rev-vdW-DF2 predicts that F1 Mn1 O1 (Pnma, orthorhombic) has a cell length a of 11.33 Å, a b of 3.718 Å, a lattice parameter c of 3.237 Å, a crystallographic density Dx of 4.381 g/cm3, an average nearest-neighbor distance of 1.900 Å and a shortest Mn nearest-neighbour distance of 1.892 Å.
GGA-PBEsol gives ordered Si0.5Ge0.5 (Ama2, orthorhombic) (-1% uniaxial strain parallel to [010]) a cell length a of 3.943 Å, a b of 10.99 Å, a lattice parameter c of 7.883 Å, a crystallographic density Dx of 3.916 g/cm3, an average nearest-neighbor distance of 2.378 Å and a shortest Si nearest-neighbour distance of 2.363 Å.
GGA-PBEsol predicts that C3 Ge5 (Pmm2, orthorhombic) has a cell length a of 3.335 Å, a b of 6.967 Å, a lattice parameter c of 4.844 Å, a crystallographic density Dx of 5.891 g/cm3 and an average nearest-neighbor distance of 2.049 Å.
GGA-PBE predicts that half-Heusler MgNiBi has a cell length a of 6.276 Å, a crystallographic density Dx of 7.844 g/cm3, an average nearest-neighbor distance of 2.718 Å, a shortest Bi nearest-neighbour distance of 2.718 Å and a distance from bismuth to the furthest atom in its first coordination sphere of 2.718 Å. Measurements on MgNiBi (F-43m) find a = 6.166 Å (cubic fluorite-like).
GGA-PBE gives In2 N1 P1 (Pmc21, orthorhombic) a cell length a of 3.881 Å, a b of 6.743 Å, a lattice parameter c of 6.345 Å, a crystallographic density Dx of 5.492 g/cm3 and an average nearest-neighbor distance of 2.298 Å.
r2SCAN meta-GGA gives ordered Hg0.5Zn0.5S0.5Te0.5 (P3m1, trigonal) ((0001) in-plane biaxial strain of -0.75%) a cell length a of 4.231 Å, a lattice parameter c of 13.95 Å, a crystallographic density Dx of 6.537 g/cm3, an average nearest-neighbor distance of 2.526 Å, a shortest Hg nearest-neighbour distance of 2.552 Å and a distance from mercury to the furthest atom in its first coordination sphere of 2.815 Å.
GGA-PBEsol gives L12 Fe3Ga (Pm-3m, cubic) (in the ferromagnetic phase) a cell length a of 3.618 Å, a crystallographic density Dx of 8.321 g/cm3 and an average nearest-neighbor distance of 2.558 Å. When Fe3Ga (Pm-3m) is measured, a = 3.679 Å (diffraction).
GGA-PBEsol predicts that Cs2SiF6 (Fm-3m) has a cell length a of 8.835 Å, a crystallographic density Dx of 3.929 g/cm3, an average nearest-neighbor distance of 2.040 Å, a shortest Cs nearest-neighbour distance of 3.162 Å and a distance from cesium to the furthest atom in its first coordination sphere of 3.162 Å. As measured, Cs2SiF6 (Fm-3m) has a = 8.87 Å (K2PtCl6 type).
GGA-PBEsol predicts that O6 Pb1 Sr1 Ti2 (P4mm, tetragonal) (-3% uniaxial strain parallel to [110]) has a cell length a of 3.849 Å, a lattice parameter c of 8.062 Å, a crystallographic density Dx of 6.769 g/cm3, an average nearest-neighbor distance of 2.034 Å, a shortest O nearest-neighbour distance of 1.821 Å and a distance from oxygen to the furthest atom in its first coordination sphere of 2.200 Å.
GGA-PBEsol predicts that ordered GaP0.25As0.5Sb0.25 (P1, triclinic) has a cell length a of 4.041 Å, a b of 7.002 Å, a lattice parameter c of 7.014 Å, a crystallographic density Dx of 5.160 g/cm3 and an average nearest-neighbor distance of 2.424 Å.
PBE+D3(BJ) predicts that GaTe (gallium(II) telluride) (P63mc, hexagonal) has a cell length a of 4.079 Å, a lattice parameter c of 33.16 Å, a crystallographic density Dx of 5.487 g/cm3, an average nearest-neighbor distance of 2.563 Å and a smallest separation between any gallium atom and another atom of 2.447 Å. In the lab, GaTe (monoclinic, C2/m) shows a density of 5.44 g/cm³.
PBE+U gives Al6 Cu6 Eu1 (C2/m, monoclinic) a cell length a of 10.06 Å, a b of 8.846 Å, a lattice parameter c of 5.091 Å and a conventional-cell β of 120.0 °.
r2SCAN meta-GGA predicts that ordered Si0.5Sn0.5 (I-4m2, tetragonal) (at p = 6 GPa) has a cell length a of 5.212 Å, a lattice parameter c of 2.955 Å, a crystallographic density Dx of 6.072 g/cm3, an average nearest-neighbor distance of 2.709 Å, a shortest Si nearest-neighbour distance of 2.709 Å and a distance from silicon to the furthest atom in its first coordination sphere of 2.955 Å.
PBE+D3(BJ) gives BiTaS2Se2 (Cm) (-3% uniaxial strain along [010]) a cell length a of 12.35 Å, a b of 3.482 Å, a lattice parameter c of 6.695 Å, a crystallographic density Dx of 7.144 g/cm3, an average nearest-neighbor distance of 2.544 Å and a shortest S nearest-neighbour distance of 2.344 Å.
GGA-PBEsol gives ordered AlP0.5As0.5 (P-4m2, tetragonal) (P-4m2-type order, 22% pairs of dissimilar atoms) a cell length a of 3.944 Å, a lattice parameter c of 16.72 Å, a crystallographic density Dx of 3.062 g/cm3 and an average nearest-neighbor distance of 2.410 Å.
GGA-PBE gives ordered Sn0.2Si0.8C (R3m, rhombohedral) (+1.6% uniaxial strain parallel to [0001]) a cell length a of 3.187 Å, a lattice parameter c of 40.07 Å, a crystallographic density Dx of 4.114 g/cm3, an average nearest-neighbor distance of 1.929 Å, a shortest Si nearest-neighbour distance of 1.875 Å and a distance from silicon to the furthest atom in its first coordination sphere of 1.947 Å.
GGA-PBE predicts that Mn1 Nb1 P1 (Pnma, orthorhombic) (-1% uniaxial strain parallel to [010]) has a cell length a of 6.199 Å, a b of 3.540 Å, a lattice parameter c of 7.183 Å, a crystallographic density Dx of 7.536 g/cm3, an average nearest-neighbor distance of 2.389 Å and a shortest Mn nearest-neighbour distance of 2.291 Å. As measured, Mn1 Nb1 P1 (orthorhombic Pnma) has a = 6.166, b = 3.533, c = 7.22 Å (9 K, Pnma setting, diffraction, on the paper's own axes).
GGA-PBE gives cubic perovskite barium titanium oxide (starting from the Pm-3m structure) a cell length a of 4.029 Å, a crystallographic density Dx of 5.919 g/cm3, an average nearest-neighbor distance of 2.182 Å and a smallest separation between any titanium atom and another atom of 2.015 Å. Experimentally, it has a = 4.012 Å (cubic perovskite, above 200 C) and a density of 6.02 g/cm³ (cubic).
GGA-PBEsol gives ordered HgS0.25Se0.5Te0.25 (P3m1, trigonal) a cell length a of 4.353 Å, a lattice parameter c of 14.29 Å, a crystallographic density Dx of 7.932 g/cm3 and an average nearest-neighbor distance of 2.635 Å.
GGA-PBEsol predicts that ordered Ge0.25Si0.75C (R3m, rhombohedral) (at p = 15 GPa) has a cell length a of 2.858 Å, a lattice parameter c of 34.27 Å, a crystallographic density Dx of 4.212 g/cm3 and an average nearest-neighbor distance of 1.791 Å.
GGA-PBE gives SiO2 (silicon dioxide) (C2, monoclinic) a cell length a of 7.663 Å, a b of 12.06 Å, a lattice parameter c of 4.963 Å, a crystallographic density Dx of 1.900 g/cm3, an average nearest-neighbor distance of 1.627 Å and a conventional-cell β of 113.7 °. As measured, SiO2 (α tridymite, C2/c) has a density of 2270 kg/m³, or 2.27 g/cm³.
DFT-LDA predicts that Ir2Au2Ga3Al3 (Pm) (-0.8% uniaxial strain along [001]) has a cell length a of 5.187 Å, a b of 4.242 Å, a lattice parameter c of 7.294 Å, a crystallographic density Dx of 11.06 g/cm3, an average nearest-neighbor distance of 2.507 Å and a shortest Au nearest-neighbour distance of 2.474 Å.
GGA-PBEsol gives Cd5S4Se (Cm) a cell length a of 13.81 Å, a b of 4.163 Å, a lattice parameter c of 10.20 Å, a crystallographic density Dx of 5.009 g/cm3, an average nearest-neighbor distance of 2.537 Å and a conventional-cell β of 119.5 °.
GGA-PBE predicts that Ga2 Ti1 Zn1 (P4/mmm, tetragonal) (+1% uniaxial strain parallel to [001]) has a cell length a of 3.963 Å, a lattice parameter c of 3.926 Å, a crystallographic density Dx of 6.807 g/cm3, an average nearest-neighbor distance of 2.789 Å, a shortest Ti nearest-neighbour distance of 2.789 Å and a distance from titanium to the furthest atom in its first coordination sphere of 2.802 Å.
GGA-PBE predicts that C1 Si3 (P-4m2, tetragonal) has a cell length a of 3.440 Å, a lattice parameter c of 5.029 Å, a crystallographic density Dx of 2.687 g/cm3, an average nearest-neighbor distance of 2.068 Å, a shortest Si nearest-neighbour distance of 1.997 Å and a distance from silicon to the furthest atom in its first coordination sphere of 2.282 Å.
rVV10 gives SnO (stannous oxide) (Pmn21, orthorhombic) a cell length a of 3.410 Å, a b of 5.887 Å, a lattice parameter c of 3.927 Å, a crystallographic density Dx of 5.676 g/cm3 and an average nearest-neighbor distance of 2.167 Å. When SnO (tetragonal, P4/nmm) is measured, the density is 6.446 g/cm³.
GGA-PBEsol gives Co2Cu (P-3m1) a cell length a of 2.465 Å, a lattice parameter c of 6.108 Å, a crystallographic density Dx of 9.376 g/cm3, an average nearest-neighbor distance of 2.412 Å, a shortest Co nearest-neighbour distance of 2.386 Å and a distance from cobalt to the furthest atom in its first coordination sphere of 2.534 Å.
r2SCAN meta-GGA gives In3 Na5 O4 (Pmm2, orthorhombic) (-1% uniaxial strain parallel to [010]) a cell length a of 3.515 Å, a b of 7.530 Å, a lattice parameter c of 8.044 Å, a crystallographic density Dx of 4.082 g/cm3, an average nearest-neighbor distance of 2.241 Å and a shortest In nearest-neighbour distance of 2.138 Å.
GGA-PBEsol gives Ge1 O2 Pb1 (P4mm, tetragonal) (at p = 3 GPa) a cell length a of 3.706 Å, a lattice parameter c of 4.358 Å, a crystallographic density Dx of 8.649 g/cm3, an average nearest-neighbor distance of 2.111 Å and a mean distance d_avg of the 4 nearest atoms from the Ge site of 2.038 Å.
r²SCAN+D3(BJ) predicts that Mo1 Re1 S4 (R3m, rhombohedral) has a cell length a of 3.224 Å, a lattice parameter c of 35.99 Å, a crystallographic density Dx of 6.311 g/cm3, an average nearest-neighbor distance of 2.394 Å, a shortest S nearest-neighbour distance of 2.376 Å and a distance from sulfur to the furthest atom in its first coordination sphere of 2.412 Å.
PBE+D3(BJ) gives ordered WS1.5Se0.5 (P3m1, trigonal) a cell length a of 3.184 Å, a lattice parameter c of 12.29 Å, a crystallographic density Dx of 8.352 g/cm3, an average nearest-neighbor distance of 2.430 Å, a shortest S nearest-neighbour distance of 2.406 Å and a distance from sulfur to the furthest atom in its first coordination sphere of 2.414 Å.
GGA-PBE gives Zr2VRu3Si3 (Amm2) (+1.2% biaxial strain in the (001) plane) a cell length a of 3.716 Å, a b of 11.33 Å, a lattice parameter c of 6.612 Å, a crystallographic density Dx of 7.404 g/cm3, an average nearest-neighbor distance of 2.536 Å and a shortest Ru nearest-neighbour distance of 2.422 Å.